DFT results

With r2SCAN+rVV10, we obtain for GeSiB₅ [Cm, no. 8] a heat of formation of 0.00 eV atom⁻¹.
With r²SCAN, we obtain for the (110) surface of MgIn2I4 [P42/mbc] a surface formation energy of 0.04 J/m^2.
With Boltzmann equation in PET-MAD, on a structure that the potential relaxed and DFT didn't, we obtain for Ba3Sn2O7 [I4/mmm] (temperature: 300) a Tr(κL)/3 at room temperature (BTE, ML interatomic potential) of 5.48 W/(m·K), a phonon thermal conductivity in the direction of highest conductivity at room temperature from Boltzmann transport calculations with an ML potential of 6.47 W/(m·K), a Boltzmann-transport lattice thermal conductivity κl along the poorest-conducting direction at room temperature from a machine-learned force field of 3.50 W/(m·K), a MLIP-based Boltzmann-transport lattice thermal conductivity anisotropy (highest/lowest direction) at room temperature of 1.85, a mean phonon thermal conductivity κph at room temperature for isotopically pure material (Boltzmann transport, machine-learned force field) of 5.51 W/(m·K) and a mean ratio of phonon linewidth to phonon frequency at room temperature from the Boltzmann equation with MLIP force constants of 2.25 %.
With r²SCAN, we obtain for IrAl₂O₆ [P4₂/mnm, no. 136] a net spin moment of 0.00 Bohr magnetons per atom.
Calculations on a W₃Ta₂Si₁₀(114) slab [C2/m, no. 12] with r²SCAN yield a surface formation energy of 2.38 J/m^2.
With r2SCAN+rVV10, harmonic, we obtain for CuAuAl2Te4 [I-42m] (element: Cu) a single-axis r.m.s. atomic displacement √⟨u²⟩ of Cu at T = 298 K (r2SCAN with van der Waals correction) of 0.137 Å.
Calculations on BAs [P6₃mc, no. 186] (carriers: holes) with PBEsol, with HSE06's band energies yield a hole mobility along the highest-mobility axis (full matrix elements) of 4400 cm²/Vs, a basal-plane hole mobility (tetragonal, trigonal or hexagonal crystal) of 4400 cm²/Vs, a mobility of holes in the c direction for tetragonal, trigonal or hexagonal symmetry of 2300 cm²/Vs, a μ(m*_DOS/m0)^(3/2) for holes of 830 cm²/Vs, a hole transport relaxation time τh of 860 fs and a p-type Seebeck coefficient magnitude predicted by that model for 10¹⁸ carriers/cm³ of 310 uV/K.
Calculations on PbHgS [P21/m] with r2SCAN+rVV10 yield a crystallographic density Dx of 8.44 g/cm^3, an energy relative to the most stable decomposition products of 149 meV atom⁻¹ and a cohesive energy (E_coh) of 2.58 eV atom⁻¹.
Experimentally, HgAs2O6 (P-31m) has a volume of 11.28 Å³/atom (293 K, diffraction). With r2SCANh, we obtain for HgAs₂O₆ [P3̄1m, no. 162] an atomic volume of 11.4 Å3/atom.
With HSE06 with spin-orbit coupling where it matters, averaged at 300 K, over all directions, we obtain for NaCa2Lu2AsS4 [C2/m] (carriers: holes) a HSE06 mean hole effective mass mh* of 0.56 m₀.
With r²SCAN, we obtain for RbNbO3 [R3m] (remark: without LO-TO splitting) a highest phonon wavenumber at q = 0 (without LO–TO splitting) of 608 cm-1.
With a fit to the RPA's screening (on r2SCAN's bands), we obtain for tetragonal perovskite SnTiO₃ [P4mm, no. 99] a range-separation parameter μ of 1.37 Å⁻¹.
With Boltzmann equation in PET-MAD, on a structure that the potential relaxed and DFT didn't, we obtain for HgCu₂SiSe₄ [I4̄2m, no. 121] (temperature: 300) a relative coherence contribution to the lattice thermal conductivity at room temperature (BTE, machine-learned potential) of 7.89 %, a τ_4ph⁻¹/τ_tot⁻¹ for heat-carrying phonons at room temperature (machine-learned potential, Boltzmann equation) of 21.8 %, a mean free path above which phonons carry half of the heat at room temperature (Boltzmann transport, machine-learned potential) of 49.5 nm, a BTE-calculated a-axis lattice thermal conductivity κL at room temperature using a machine learning potential (MLP) of 1.48 W/(m·K), a lattice contribution to the thermal conductivity along b at room temperature (Boltzmann transport, ML interatomic potential) of 1.48 W/(m·K) and a κL,c(300 K) from MLIP + phonon BTE of 1.24 W/(m·K).
With r2SCAN, with independent particles, we obtain for W₂GeSi₃ [P4mm, no. 99] a film extinction coefficient at 365 nm of 2.54 and a n_film(365 nm) of 4.56.
With HSE, we obtain for GaCa₂SiAs [P6₃/mmc, no. 194] a net spin moment of 0.00 Bohr magnetons per atom.
Calculations on Y2NbRu2 [Fdd2] with r²SCAN yield a heat of formation of -0.28 eV atom⁻¹.
Calculations on a NbHfO₃N(001) slab [P2₁, no. 4] with r²SCAN yield a surface formation energy of 1.53 J/m^2.
Calculations on Pt₃Y₂LaSb₃ [P3m1, no. 156] with Meep, on r2SCAN with the gap of HSE06 yield a WGP ER (λ = 365 nm) of 25.7 dB and a transmittance of the wire-grid polariser at a wavelength of 365 nm of 65 %.
With r²SCAN, we obtain for a ZrSi₂(111) slab [P4₂/nmc, no. 137] a surface formation energy of 1.69 J/m^2.
With linear response in r2SCAN, we obtain for Nb2BC [Cmcm] (spin-orbit: if heavy) a total EPC strength of 0.60.
With r2SCAN+rVV10, we obtain for Mg₂TeS [P6₃/mmc, no. 194] a shear modulus of elasticity of 37 GPa and an E of 93 GPa.
With r2SCAN+U, we obtain for a Pa₄Cu₂O₁₁(101̄) slab [C2/c, no. 15] an ionization energy of 5.00 eV.
With r²SCAN, we obtain for CuIrTi₂Ge₂ [I4̄2d, no. 122] a net spin moment of 0.00 Bohr magnetons per atom.
Calculations on AlSc₂O₄ [Fd3̄m, no. 227] with r2SCAN, for the best-conducting or the mean polarisation (remark: above a zero of ε1 at 0.58 eV that is too damped to count) yield a lowest plasmon energy ħω_p (highest-conductivity or averaged polarization) of 1.78 eV.
With r²SCAN, we obtain for the (112) surface of Ag3In8Ga [I4/mmm] a surface formation energy of 0.56 J/m^2.
Calculations on BiIn₂P [I4̄2d, no. 122] with r²SCAN (remark: only rough, in a semimetal) yield an ωp,mid/ωp,max (principal values) of 0.58.
Calculations on ZnMgBaP₂ [P3m1, no. 156] with HSE (remark: with a line 80% as strong at 319 cm⁻¹) yield a frequency ω of the mode with the highest IR intensity at the HSE06 level of 212 cm-1.
With r2SCAN+rVV10, we obtain for PH₂F₃ [Imm2, no. 44] a heat of formation of -1.71 eV atom⁻¹.
Calculations on an In₃SbTe₂(010) slab [Immm, no. 71] with r2SCAN+rVV10 yield a surface formation energy of 0.43 J/m^2.
With r²SCAN, we obtain for SnTiF₆ [P1, no. 1] a crystallographic density Dx of 3.97 g/cm^3, an energy relative to the most stable decomposition products of 10 meV atom⁻¹ and a cohesive energy (E_coh) of 4.85 eV atom⁻¹.
Calculations on AgIrMg₂ [F4̄3m, no. 216] with r²SCAN yield a heat of formation of -0.09 eV atom⁻¹.
As measured, TiBaO3 (R3m) has a volume of 12.83 Å³/atom (diffraction). With r2SCAN+rVV10, we obtain for rhombohedral TiBaO₃ an atomic volume of 12.8 Å3/atom.